According to MACE-MPA-0 (machine-learned potential), LaBiGa$_{2}$O$_{6}$ (P-3m1) (remark: without LO-TO splitting) has a highest zone-center phonon of 677 cm⁻¹. At the PET-OMat-S (machine-learned potential) level, RuMn3S8 (R-3) (remark: without LO-TO splitting) shows a highest zone-center phonon of 402 cm⁻¹. At the PW91 level, cadmium diarsenide (I4$_{1}$22) (biaxially strained by +1% in the (001) plane) (remark: without LO-TO splitting) shows a highest zone-center phonon of 251 cm⁻¹. At the DFT (r2SCAN) level, Al$_{2}$Cu (P-3m1) (biaxially strained by -2% in the (0001) plane) (remark: without LO-TO splitting) shows a highest zone-center phonon of 359 cm⁻¹. At the PBE+D3(BJ) level, HfSSe (P3m1) (-1% uniaxial deformation along [11-20]) (remark: without LO-TO splitting) shows a highest zone-center phonon of 307 cm⁻¹. At the SevenNet-0 (machine-learned potential) level, InGaTiAs3 (P3m1) (remark: without LO-TO splitting) shows a highest zone-center phonon of 250 cm⁻¹. At the rigid-ion Morse (force field) level, BaAl$_{2}$ZrO$_{6}$ (I-42m) (remark: without LO-TO splitting) shows a highest zone-center phonon of 828 cm⁻¹. At the SevenNet-0+D3(BJ) (machine-learned potential) level, a sheet of SnSe2 (+1.2% biaxial strain in its plane) (remark: without LO-TO splitting) shows a highest zone-center phonon of 192 cm⁻¹. At the DFT (r2SCAN) level, cubic Ag2O (Pn-3m) (remark: without LO-TO splitting) shows a highest zone-center phonon of 549 cm⁻¹. Experiment gives Ag2O (Pn-3m) a highest zone-centre phonon of 540 cm⁻¹ (powder, 300 K, far-infrared absorption). According to MACE-MPA-0 (machine-learned potential), Li4OS (P-43m) (remark: without LO-TO splitting) has a highest zone-center phonon of 716 cm⁻¹. At the DFT (LDA) level, indium(III) oxide (R-3c) (in the Ti$_{2}$O$_{3}$ lattice) (remark: without LO-TO splitting) shows a highest zone-center phonon of 862 cm⁻¹. Experiment gives In2O3 (Ia-3) a highest zone-centre phonon of 636 cm⁻¹ (at 10 K, by Raman spectroscopy, on a single crystal). According to PET-OMat-S (machine-learned potential), TiGe (F-43m) (remark: without LO-TO splitting) has a highest zone-center phonon of 246 cm⁻¹. According to DFT (PBEsol), Ge$_{5}$Si (P3m1) (under 1 GPa) (remark: without LO-TO splitting) has a highest zone-center phonon of 398 cm⁻¹. According to DFT (PBE), Ni$_{2}$PCl (P-4m2) (biaxially strained by +2% in the (001) plane) (remark: without LO-TO splitting) has a highest zone-center phonon of 466 cm⁻¹. At the rVV10 level, molybdenum triselenide (P2$_{1}$/m) (remark: without LO-TO splitting) shows a highest zone-center phonon of 350 cm⁻¹. At the PW91 level, rock-salt lead(II) selenide (Fm-3m) (biaxially strained by -1.6% in the (001) plane) (remark: without LO-TO splitting) shows a highest zone-center phonon of 64 cm⁻¹. Measurements on unstrained PbSe (NaCl type, Fm-3m) find a zone-centre TO phonon of 44 cm⁻¹ (77 K). According to optB88-vdW, La2Ag4MgCd (P4/mmm) (remark: without LO-TO splitting) has a highest zone-center phonon of 185 cm⁻¹. At the DFT (PBEsol) level, rhombohedral germanium monotelluride (under 3 GPa) (remark: without LO-TO splitting) shows a highest zone-center phonon of 112 cm⁻¹. Experiment gives GeTe (R3m) at ambient pressure a highest zone-centre phonon of 123 cm⁻¹ (Raman). According to PET-OMAD-S (machine-learned potential), In2AsP (P-4m2) (-2% uniaxial strain along [001]) (remark: without LO-TO splitting) has a highest zone-center phonon of 301 cm⁻¹. According to SevenNet-l3i5 (machine-learned potential), ZrTaSi$_{4}$ (Amm2) (remark: without LO-TO splitting) has a highest zone-center phonon of 385 cm⁻¹. At the PET-OMat-S (machine-learned potential) level, cubic indium(III) phosphide (F-43m) (-2.25% uniaxial deformation along [110]) (remark: without LO-TO splitting) shows a highest zone-center phonon of 290 cm⁻¹. When unstrained InP (zinc blende (B3), F-43m) is measured, the highest zone-centre phonon is 306.9 cm⁻¹ (confocal micro-Raman). At the DFT (PBEsol) level, CaInAs (P6$_{3}$/mmc) (remark: without LO-TO splitting) shows a highest zone-center phonon of 221 cm⁻¹. According to DFT (PBEsol), Cu6Hg3As4S12 (R3) (+3% uniaxial strain along [0001], other dimensions held) (remark: without LO-TO splitting) has a highest zone-center phonon of 359 cm⁻¹. At the GFN1-xTB (tight binding) level, 2H-tungsten diselenide (P6$_{3}$/mmc) (+1.6% uniaxial deformation along [1-100]) (remark: without LO-TO splitting) shows a highest zone-center phonon of 308 cm⁻¹. Measurements on unstrained WSe2 (P63/mmc) find a highest zone-centre phonon of 310 cm⁻¹ (resonant Raman scattering). According to PET-OMAD-S (machine-learned potential), Cd5ZnS5Se (P3m1) (remark: without LO-TO splitting) has a highest zone-center phonon of 317 cm⁻¹. At the PET-OMat-S (machine-learned potential) level, MgSiN2 (P3m1) (remark: without LO-TO splitting) shows a highest zone-center phonon of 1014 cm⁻¹. Experimentally, MgSiN2 (wurtzite-derived orthorhombic, Pna21) has a highest zone-centre phonon of 1026 cm⁻¹ (powder, Raman). According to DFT (PBEsol), wurtzite mercuric telluride (biaxially strained by +0.75% in the (11-20) plane) (remark: without LO-TO splitting) has a highest zone-center phonon of 133 cm⁻¹. When HgTe (zinc blende, F-43m) is measured, the highest zone-centre phonon is 116 cm⁻¹ (film, 1.5 K, resonant Raman scattering). At the MACE-MPA-0 (machine-learned potential) level, W4CoP (P4/mcc) (remark: without LO-TO splitting) shows a highest zone-center phonon of 272 cm⁻¹. According to DFT (PBEsol), Li$_{2}$BaI$_{4}$ (P-42m) (remark: without LO-TO splitting) has a highest zone-center phonon of 313 cm⁻¹. According to SevenNet-l3i5 (machine-learned potential), In$_{4}$AlSbAs$_{4}$ (Cm) (remark: without LO-TO splitting) has a highest zone-center phonon of 332 cm⁻¹. At the DFT (PBE) level, InGaO$_{3}$ (R-3) (ε$_{biax}$ = +2% in the (0001) plane, all other strains zero) (remark: without LO-TO splitting) shows a highest zone-center phonon of 571 cm⁻¹. At the MACE-MPA-0 (machine-learned potential) level, Sr$_{2}$HfSnO$_{6}$ (C2/m) (remark: without LO-TO splitting) shows a highest zone-center phonon of 734 cm⁻¹.